Task: estimate the DFT-PBE result for Nb5Si3 (I4/mcm) (on the lattice of Nb5Ge3).
Answer: mean nearest-neighbor separation 2.610 Å and mean distance between the Si site and its first-shell neighbors 2.706 Å

Q: What does PBE0 give for cubic PbHfO3?
A: The calculated E_g is 4.17 eV.
When PbHfO3 (perovskite, Pbam) is measured, the band gap is 3.4 eV (optical measurement).

Q: What does rev-vdW-DF2 give for Bi1 Br1 O4 Sc2 (P4/mmm, no. 123)?
A: The cell volume per atom is 18.3 Å^3/atom.

Q: What does DFT-PBEsol give for KAgAlF5 (potassium silver aluminum fluoride) (Pmmm, no. 47) (+2.25% shear deformation between [001] and [100])?
A: The electron band mass is 0.65 m₀.

Task: estimate the LAK result for Ba1 Hf1 O6 Pb1 Sr1 (F-43m, no. 216).
Answer: cell volume per atom 15.1 Å^3/atom

Task: estimate the DFT-PBEsol result for Bi1 Sb1 Te3 (R3m, no. 160) (at a pressure of 2 GPa).
Answer: cell volume per atom 30.3 Å^3/atom

Task: estimate the DFT (LDA) result for B2 N1 P1 (P-6m2, no. 187).
Answer: ΔE_f 0.02 eV per atom

Task: estimate the MACE-MPA-0 (machine-learned potential) result for Ba2SnZrO6 (P4/mmm).
Answer: second-order elastic constant C44 79.18 GPa

Task: estimate the DFT-PBEsol result for TaVO5 (tantalum vanadium oxide) (P2/m, no. 10).
Answer: calculated E_g 0.53 eV

Q: What does DFT-PBE give for fcc Co?
A: The DOS near E_F (about ±0.2 eV) is 1.164 states/eV per atom, the average Fermi velocity is 3.775 10⁵ m/s, the spin polarization near the Fermi level is -73.92 % and the largest single-site spin moment (m_max) is 1.755 Bohr magnetons.
Measurements on Co (cubic close-packed (fcc), nanocrystalline, Fm-3m) find an ordered moment of 1.8 μB (film, 21.6 nm, for Co, 300 K, SQUID magnetometry).

Q: What does DFT-PBEsol give for As1 Cl1 Mg2 (P3m1, no. 156) ((0001)-plane biaxial strain: +2.4%, cell clamped out of plane) (remark: without LO-TO splitting)?
A: The top zone-centre optical mode is 320 cm^-1.

Task: estimate the DFT-PBEsol result for C1 Se4 Sn1 (C2, no. 5) (at a pressure of 7.5 GPa).
Answer: cell volume per atom 18.8 Å^3/atom